Q: What does r2SCAN give for Ta2Nb in P4/nmm?
A: The calculated band gap Eg is 0.0 eV.

Q: What does SCAN give for ZnFeP2O7 in P1 (remark: doubtful: it includes the strain energy of another functional's geometry)?
A: The mixing energy relative to Fe2P2O7 and Zn2P2O7 in the C2/m structure is -19.65 meV atom⁻¹.

Q: What does PET-OMAD-S (machine-learned potential) give for Ti6Nb2Pd3Pt in I4mm?
A: The formation enthalpy is -0.5 eV/atom.

Q: What does PBEsol give for MnCo in Pmma ((001)-plane biaxial strain: +1%, cell clamped out of plane)?
A: The density of states within about 0.2 eV of the Fermi energy is 1.027 states/eV per atom, the average Fermi velocity is 2.702 10⁵ m/s, the energy difference ΔE with respect to the unstrained lattice is 4.772 meV atom⁻¹ and the average in-plane stress (tensile positive) is 7.245 GPa.

Task: estimate the PBEsol result for Ta3Sb2 in R-3m.
Answer: density of states within about 0.2 eV of the Fermi energy 0.602 states/eV per atom, G_VRH 45.84 GPa, polycrystalline Young's modulus (Hill) 124.1 GPa, elastic modulus C11 255.9 GPa, elastic modulus C12 127.8 GPa and elastic modulus C13 74.72 GPa

Q: What does r2SCAN give for YAlO3 perovskite (under 6 GPa pressure)?
A: The length of lattice vector a is 5.266 Å, the cell parameter along the b axis is 7.316 Å, the length of lattice vector c is 5.141 Å, the density ρ is 5.496 g/cm^3, the average nearest-neighbor distance is 1.954 Å and the shortest bond length from Y to its first coordination sphere is 2.237 Å.
When YAlO3 (Pnma) is measured, a = 5.32 Å (powder XRD, on the paper's own axes). When YAlO3 (orthorhombic, Pnma) is measured, the density is 5.35 g/cm³ (single crystal, undoped).

Q: What does r2SCAN give for Ba3Cu2Cd2As4 in P-3m1?
A: The elastic modulus C13 is 29.54 GPa, the elastic modulus C33 is 89.98 GPa, the elastic modulus C44 is 31.12 GPa, the Voigt-Reuss-Hill Poisson ratio ν_VRH is 0.242, the longitudinal sound speed in the polycrystalline material is 4.009 km/s and the transverse elastic wave velocity in the polycrystal is 2.338 km/s.

Task: estimate the PBEsol result for Ti2Ni3Al in P4/mmm (constrained to the Ti2Ru3Al lattice).
Answer: lowest optical-branch frequency at the BZ center (negative for an imaginary mode) 49.55 cm^-1

Task: estimate the r2SCAN result for Rb2PdF3I in Amm2 (remark: doubtful).
Answer: orientationally averaged effective hole mass (harmonic average) 0.962 m0

Q: What does OFR2 give for PdAuSn in I4mm?
A: The calculated band gap Eg is 0.0 eV.

Q: What does rVV10 give for AlIn3S8 in Cm (remark: doubtful)?
A: The orientationally averaged effective hole mass (harmonic average) is 0.777 m0.

Q: What does MACE-MPA-0 (machine-learned potential) give for Al3BNP3 in Cm?
A: The formation enthalpy is -0.5 eV/atom.